First-principles data

At the PET-MAD-S 1.6 (machine-learned potential) level, K2LiVS4 (Fddd) (biaxially strained by -2% in the (001) plane) shows an energy relative to the unstrained cell of 2.644 meV/atom and a mean in-plane stress, positive in tension of -0.856 GPa.

At the DFT-PBE level, In3GaP4 (Cm) (biaxially strained by +0.75% in the (001) plane) shows a volume of 25.2 Å³/atom.

According to HSE06@PBE, InTaCl8 (P2) (+0.75% biaxial strain in the (010) plane) has a calculated smallest direct gap of 4.200 eV.

At the PBE+D3(BJ) level, TaMo3S6Te2 (P-6m2) shows a density of states within about 0.4 eV of the Fermi level of 0.227 states/eV per atom.

At the DFT-PBE level, half-Heusler MgAuSn (at 3 GPa) shows a volume of 22.1 Å³/atom. As measured, MgAuSn (F-43m) at ambient pressure has a volume of 21.95 Å³/atom (diffraction).

According to HSE06@PBE, Li2AsPS6 (Cm) (biaxially strained by +3% in the (100) plane, cell otherwise fixed) has a calculated smallest direct gap of 2.886 eV.

At the PBE+D3(BJ) level, YMoSe3 (P3m1) shows a lattice constant a of 3.946 Å, a lattice constant c of 9.524 Å, a density of 5.454 g/cm³, a mean distance to the nearest neighbour of 2.555 Å, a shortest distance from Mo to its first shell of neighbours of 2.423 Å and a longest distance from Mo to its first shell of neighbours of 2.459 Å.

At the DFT-PBEsol level, TiTa2Si6 (C222) (uniaxial strain ∥ [100]: +0.8%) shows a longest distance from Ta to its first shell of neighbours of 2.783 Å and a mean transverse strain of -0.104 %.

According to rVV10, WSeTe (P63mc) has a shear modulus (Hill average) of 31.95 GPa, a Young's modulus (Hill average) of 78.03 GPa, an elastic constant C11 of 147.1 GPa, an elastic constant C12 of 30.07 GPa and an elastic constant C13 of 14.64 GPa.

At the DFT-PBEsol level, ZnPtF6 (R-3m) shows a density of 4.412 g/cm³, a mean distance to the nearest neighbour of 1.971 Å and a lattice constant c of 5.653 Å. Experimentally, ZnPtF6 (LiSbF6 type, R-3) has a density of 6.31 g/cm³ (powder).

According to PET-OMat-S (machine-learned potential), NbMoN2 (P-3m1) (remark: without LO-TO splitting) has a top optical phonon of 506 cm-1.

According to MACE-MPA-0 (machine-learned potential), an isolated sheet of FeBi2Se4 (under an in-plane biaxial strain of +1.5%) has an energy relative to the unstrained cell of 2.851 meV/atom and a mean in-plane stress, positive in tension of 1.512 N/m.

At the DFT-PBEsol level, TiNbGe4 (F222) shows a volume of 15.7 Å³/atom.

According to DFT-PBEsol, perovskite lanthanum scandate (uniaxial strain ∥ [001]: -1.5%) has an energy relative to the unstrained cell of 1.895 meV/atom and a uniaxial stress, positive in tension of -3.048 GPa.

According to AM05, B2 MnAu (Pm-3m) (+3% biaxial strain in the (111) plane, other dimensions held) has a density of states within about 0.4 eV of the Fermi level of 0.587 states/eV per atom and a largest spin moment on one atom of 4.002 μB. Measurements on unstrained MnAu (distorted CsCl type, P4/mmm) find an ordered moment of 3.5 μB (for Mn).

According to DFT-PBE, Pb6SnS7 (R-3m) (at 1.5 GPa) has a calculated band gap of 0.22 eV.